DFT results

We ran DFT-PBEsol on monoclinic Nb₃Co₂Rh (space group Cm) and found that its D(E) averaged from about 0.4 eV below to about 0.4 eV above E_F is 1.074 states/eV per atom.
When orthorhombic HfZr₂PtAu₂Al₃ (space group Amm2) is calculated with DFT-PBEsol, the volume is 17.9 A^3/atom.
When tetragonal Ca₂Cu₃AlGe₄ (space group P4̄m2) is calculated with PET-OMat-S (machine-learned potential), the G_VRH is 35.59 GPa, the VRH Young's modulus is 92.06 GPa, the second-order elastic constant C11 is 107.3 GPa, the second-order elastic constant C12 is 48.45 GPa, the second-order elastic constant C13 is 57.30 GPa and the second-order elastic constant C33 is 133.8 GPa.
When TiMoCo (space group Imm2) is calculated with r²SCAN-L, the D(E) averaged from about 0.2 eV below to about 0.2 eV above E_F is 1.095 states/eV per atom and the mean magnitude of the group velocity on the Fermi surface is 2.374 10⁵ m/s.
We ran HSE06+D3 on C2H4S2 (space group Pna21) (+2.25% shear strain between [010] and [100]) (remark: doubtful: the cell may not be fully relaxed) and found that its average electron effective mass is 2.42 m₀.
When monoclinic Na₂CdSiSeS₃ (space group P2) is calculated with DFT-r2SCAN, the directionally averaged hole effective mass (harmonic mean) is 1.062 m₀ and the energy per atom referenced to the Cm atomic arrangement is -0.333 meV/atom.
When tetragonal BaPbSn₂O₆ (space group P4/mmm) is calculated with DFT-r2SCAN, the volume is 13.9 A^3/atom.
We ran AM05+SOC on Mo4Fe (space group I4/m) and found that its D(E) averaged from about 0.2 eV below to about 0.2 eV above E_F is 0.815 states/eV per atom, its highest spin moment of any atom is 2.245 μB and its maximum absolute m_orb over all atomic sites is 0.082 μB.
When Ba2UCuO6 (space group Fm-3m) is calculated with SOGGA11 (remark: doubtful: the cell is unstable against strain in DFT), the second-order elastic constant C11 is 10.20 GPa, the second-order elastic constant C12 is 115.8 GPa and the second-order elastic constant C44 is 40.02 GPa.
We ran DFT-r2SCAN on orthorhombic MgCd₂SnO₄ (space group Imm2) (at 10 gigapascals) and found that its D(E) averaged from about 0.2 eV below to about 0.2 eV above E_F is 0.066 states/eV per atom.
We ran DFT (LDA) on KAl2TaO6 (space group R-3) (remark: doubtful: it includes the strain energy of another functional's geometry) and found that its ΔE_f is -2.95 eV/atom.
We ran DFT-r2SCAN on orthorhombic WFeB₂ (space group Pnma) and found that its maximum first-shell bond length around iron is 2.063 Å.
We ran DFT-r2SCAN on monoclinic In₂Al₄PSb₅ (space group Cm) and found that its ΔE_f is -0.27 eV/atom.
When cubic SrCuTiH₆ (space group F4̄3m) is calculated with DFT-r2SCAN, the D(E) averaged from about 0.2 eV below to about 0.2 eV above E_F is 0.774 states/eV per atom, the degree of spin polarisation around E_F is 95.66 % and the highest spin moment of any atom is 0.791 μB.
When AuSnBi (space group I4mm) (on the lattice of AgSnBi) is calculated with rev-vdW-DF2 (remark: doubtful), the D(E) averaged from about 0.2 eV below to about 0.2 eV above E_F is 0.465 states/eV per atom and the mean magnitude of the group velocity on the Fermi surface is 7.993 10⁵ m/s.
We ran HSE12s on trigonal MgCeNi₂P₂ (space group P3̄m1) and found that its D(E) averaged from about 0.2 eV below to about 0.2 eV above E_F is 0.120 states/eV per atom.
When monoclinic C₂H₁₆B₉N (space group P2₁) is calculated with r²SCAN+D3(BJ) (remark: doubtful: the cell isn't fully relaxed), the volume is 8.4 A^3/atom. When it is measured, the volume is 8.97 Å³/atom (293 K, diffraction).
We ran evGW0@r²SCAN on tetragonal Sr₂ScNbO₆ (space group I4/m) (fixed Sr₂FeNbO₆ cell) and found that its theoretical lowest direct bandgap is 5.269 eV.
When tetragonal Sr₄Hf₃O₁₀ (space group I4/mmm) is calculated with DFT-HSE06, the theoretical electronic band gap is 5.24 eV.
When rhombohedral ordered Sn₀.₅Ge₀.₅Bi₂Se₄ (space group R3m) is calculated with DFT-PBEsol, the absorption edge at α = 10 μm⁻¹ is 0.898 eV, the reflectance at 589 nm is 44.07 %, the n at 589 nm is 4.082, the k (589 nm) is 1.835, the n at 193 nm is 0.877 and the k (193 nm) is 1.815.
We ran DFT-r2SCAN on trigonal Mn₂Fe₃In₄ (space group P3̄m1) (at 12 gigapascals) and found that its D(E) averaged from about 0.2 eV below to about 0.2 eV above E_F is 0.445 states/eV per atom, its degree of spin polarisation around E_F is -42.14 % and its highest spin moment of any atom is 3.544 μB.
We ran DFT-r2SCAN on cubic Pd₇Pb (space group Fm3̄m) (at 2 gigapascals) and found that its D(E) averaged from about 0.2 eV below to about 0.2 eV above E_F is 1.165 states/eV per atom.
When HfTiSiGe (space group P21/m) (+2.4% biaxial strain in the (001) plane) is calculated with CHGNet 0.3.0 (machine-learned potential), the volume is 16.9 A^3/atom.
We ran DFT-r2SCAN on rhombohedral Ta₃Sc₂S₆ (space group R32) and found that its volume is 17.6 A^3/atom.
When trigonal VSn₂PtS₈ (space group P3̄m1) (non-spin-polarized) is calculated with r²SCAN+rVV10, the theoretical electronic band gap is 0.00 eV.
We ran M06-SX on monoclinic MnPdSeS₃ (space group Cm) (+1.6% strain applied along the [010] axis) and found that its theoretical electronic band gap is 0.00 eV.
We ran rMS-RPBEl on Pd4Ag5 (space group Immm) and found that its D(E) averaged from about 0.2 eV below to about 0.2 eV above E_F is 0.464 states/eV per atom.
We ran GW (G0W0@PBE) on half-Heusler YNiBi ((001)-plane biaxial strain: +2%, cell clamped out of plane) and found that its theoretical lowest direct bandgap is 0.410 eV.
When tetragonal W₅Mn₃ (space group P4/mmm) is calculated with PET-OMat-S (machine-learned potential), the bulk modulus B_0 is 206 GPa.
We ran PBE0@PBE on tetragonal K₃SeO₄F (space group I4/mcm) and found that its theoretical electronic band gap is 6.94 eV.
When monoclinic Ni₆CuAu (space group P2/m) is calculated with DFT-r2SCAN (remark: doubtful: the average over energy may be far from the value at the Fermi level itself, and can even change the other way), the D(E) averaged from about 0.2 eV below to about 0.2 eV above E_F is 0.895 states/eV per atom.
When orthorhombic C₂Cl₄N₃P (space group Cmcm) (at 2 gigapascals) is calculated with GW (G0W0@PBEsol), the theoretical lowest direct bandgap is 5.681 eV.